Calculated properties

Compound & Symmetry & Method & Atomic volume [Å³/atom] & expt. \\
\hline
tetragonal triiron aluminide & I4/mmm, #139 & PBEsol & 11 & - \\
CuAl2-type Ta$_{2}$Ni & - & vdW-DF-cx & 15 & volume = 15.69 Å³/atom (diffraction) \\
Tl2HgSnTe4 & I-42m, #121 & PET-OMAD-S (machine-learned potential) & 31 & volume = 31.54 Å³/atom (175 K, diffraction) \\
monoclinic Fe$_{4}$NiGa$_{2}$ & C2/m, #12 & r2SCAN & 12 & - \\
monoclinic Zr$_{2}$TiN$_{2}$ & C2/m, #12 & r2SCAN & 13 & - \\
Rh2AgCu3 & P4/mmm & PBEsol & 13 & - \\
orthorhombic Fe$_{2}$Co$_{3}$Ir$_{7}$ & Cmmm, #65 & PET-OMat-S (machine-learned potential) & 13 & - \\
orthorhombic TiV$_{2}$C & Cmcm, #63 & SevenNet-0 (machine-learned potential) & 12 & - \\
ScZr2Rh4Zn & R-3m & PBEsol & 16 & - \\
orthorhombic BeCdSe$_{2}$ & Pna2$_{1}$, #33 & HSE06 & 22 & - \\
B2 Mo$_{0.5}$W$_{0.5}$ & - & SG4 & 16 & - \\
monoclinic Ta$_{5}$NbW & Cm, #8 & PBEsol & 17 & - \\
triclinic ordered SrPt$_{4}$Sb$_{2.5}$P$_{3.5}$ & P1, #1 & r2SCAN & 20 & - \\
hexagonal BaPdIn & P$\bar{6}$2m, #189 & r2SCAN & 27 & - \\
Mg5CdS6 & C2/m & HSE06 & 18 & - \\
cubic Ti$_{4}$N & Pm$\bar{3}$m, #221 & r2SCAN & 14 & - \\
ScAgSe2 & P212121 & r2SCAN+SOC & 22 & - \\
Mg2ZnV2O8 & C2/m & r2SCAN+D3(BJ)-ATM & 11 & - \\
cubic LiVOsPb & F$\bar{4}$3m, #216 & PBEsol & 15 & - \\
tetragonal Ru$_{2}$CoCuAl$_{4}$ & P4mm, #99 & PBEsol & 13 & - \\
monoclinic ordered Al$_{3}$Te$_{2.5}$Se$_{1.5}$ & Pm, #6 & rev-vdW-DF2 & 26 & - \\
orthorhombic CaRu$_{2}$Ga$_{3}$ & Cmcm, #63 & PBEsol & 18 & - \\
rhombohedral ordered Mg$_{0.25}$Cd$_{0.75}$S$_{0.25}$Te$_{0.75}$ & R3m, #160 & PET-OMat-S (machine-learned potential) & 33 & - \\
monoclinic ordered BeGeP$_{0.5}$As$_{1.5}$ & C2, #5 & GAM & 20 & - \\